Computed values

We ran G₀W₀@r2SCAN on cesium cadmium telluride (Cs2Cd3Te4) (Ibam) (start: r²SCAN) and found that its lowest direct Eg^QP (G0W0 from r2SCAN) is 2.97 eV and its energy difference between the lowest direct and fundamental quasiparticle gaps (G₀W₀, r²SCAN starting point) is 0.00 eV. Experimentally, it has a band gap of 2.45 eV (single crystal, direct, undoped).

When Mo2Te3Se (P-6m2) (start: r²SCAN) is calculated with G₀W₀@r2SCAN, the lowest direct Eg^QP (G0W0 from r2SCAN) is 0.58 eV and the energy difference between the lowest direct and fundamental quasiparticle gaps (G₀W₀, r²SCAN starting point) is 0.00 eV.

When potassium palladium hafnium selenide (K2Pd3HfSe6) (R-3m) (start: r²SCAN) is calculated with G₀W₀@r2SCAN, the lowest direct Eg^QP (G0W0 from r2SCAN) is 1.39 eV and the energy difference between the lowest direct and fundamental quasiparticle gaps (G₀W₀, r²SCAN starting point) is 0.03 eV.

We ran G₀W₀@r2SCAN on BaH2S4 (P21) (start: r²SCAN) and found that its lowest direct Eg^QP (G0W0 from r2SCAN) is 3.07 eV and its energy difference between the lowest direct and fundamental quasiparticle gaps (G₀W₀, r²SCAN starting point) is 0.00 eV.

We ran G₀W₀@r2SCAN on Cu2MoTe4 (I-42m) (start: r²SCAN) and found that its lowest direct Eg^QP (G0W0 from r2SCAN) is 1.06 eV and its energy difference between the lowest direct and fundamental quasiparticle gaps (G₀W₀, r²SCAN starting point) is 0.10 eV.

We ran G₀W₀@r2SCAN on orthorhombic antiperovskite Ba3GeO (start: r²SCAN) and found that its lowest direct Eg^QP (G0W0 from r2SCAN) is 0.77 eV and its energy difference between the lowest direct and fundamental quasiparticle gaps (G₀W₀, r²SCAN starting point) is 0.00 eV. In the lab, Ba3GeO (Pnma) shows an optical gap of 0.58 eV (at an unstated temperature, by diffuse reflectance, on a polycrystal).

When InGa3Se5 (P1) (start: r²SCAN) is calculated with G₀W₀@r2SCAN, the lowest direct Eg^QP (G0W0 from r2SCAN) is 3.20 eV and the energy difference between the lowest direct and fundamental quasiparticle gaps (G₀W₀, r²SCAN starting point) is 0.07 eV.